Calculated properties

Within DFT (PBE), a (100)-oriented surface of Mg5O6Zn (space group #12) (thickness t = 9.0 Å) is found to have an ionization energy of 4.44 eV.

Within AM05, Mg(Cu) in AlCuSe4Si (space group #5) (1 out of 6) (remark: doubtful: it includes the strain energy of another functional's geometry) is found to have a substitution energy of -1.78 eV.

Within PET-MAD-S 1.6 (machine-learned potential), a (110)-oriented surface of Cl3HRb4 (space group #123) (thickness t = 9.7 Å) is found to have a surface energy of 0.13 J/m².

Ge(As) in chalcopyrite magnesium silicon arsenide (1 out of 16) was studied in DFT (r2SCAN), where its substitution energy equals 1.67 eV.

Within PBE+D3(BJ), an isolated sheet of γ-indium(II) selenide (1L) is found to have an ionization energy of 5.99 eV.

Within DFT (r2SCAN), a (010)-oriented surface of Ga2InSb3 (space group #8) (thickness t = 13.5 Å) is found to have a mean distance to the nearest neighbour of 2.676 Å, a distance between the film's outermost nuclei of 11.85 Å and a shortest distance between two atoms of 2.635 Å.

Within DFT (LDA), neutral Zn(Te) in cubic zinc telluride (32-atom supercell) (remark: doubtful: a missing or small moment may come from starting with too little spin, or none) is found to have a calculated widest gap near the Fermi level of 1.012 eV and a calculated gap between filled and empty levels of 0.000 eV. When undoped ZnTe (cubic, F-43m) is measured, the band gap is 2.2 eV (298 K).

Si2TiZr (space group #31) was studied in DFT (PBEsol), where its volume equals 15.9 Å³ per atom.

Within DFT (r2SCAN), AsK4PZn (space group #160) (remark: doubtful) is found to have a hole mass (harmonic mean over directions) of 2.435 m_e.

Within DFT (r2SCAN), neutral Ru(Pt) in PtRu2 (space group #155) (24-atom supercell) is found to have a density of states within about 0.4 eV of the Fermi level of 1.052 states/eV per atom.

Within DFT (PBEsol), the (010) surface of MgCdZn2Te4 (space group Cm) (4.4 Å film) is found to have an ionization energy of 5.50 eV.

A sheet of hexagonal GaTe (space group P63/mmc) (2 layers) was studied in PBE+D3+SOC, where its ionization energy equals 4.77 eV. In the lab, GaTe (C2/m) shows an ionisation energy of 4.95 eV.

Te(Br) in a sheet of Br2Ca2CuO2 (1 out of 8) was studied in r2SCAN+SOC (remark: doubtful), where its work function equals 5.68 eV.

Within DFT (r2SCAN), a vanadium dopant on a Ta site (site 1 of 5) in C3NbTa5 (space group #8) (10% V doping) is found to have a density of states within about 0.4 eV of the Fermi level of 0.289 states/eV per atom.

Within DFT (r2SCAN), InAlP2 (space group Cm) is found to have a bulk modulus of 79 GPa.

Within RPBE, tantalum disilicide (space group #139) is found to have a volume of 14.9 Å³ per atom. Experiment gives TaSi2 (P6422) a volume of 14.47 Å³/atom (diffraction).